Computed values

PbGe in F-43m, (110) surface, 13.7 Å film / DFT (r2SCAN) / computed band gap: 0.00 eV
orthorhombic GeS, sheet, 4 layers / HSE06@PBE / computed band gap: 1.88 eV [expt.: GeS (Pnma): band gap 1.6 eV (nanostructure, 60 layers, absorption edge)]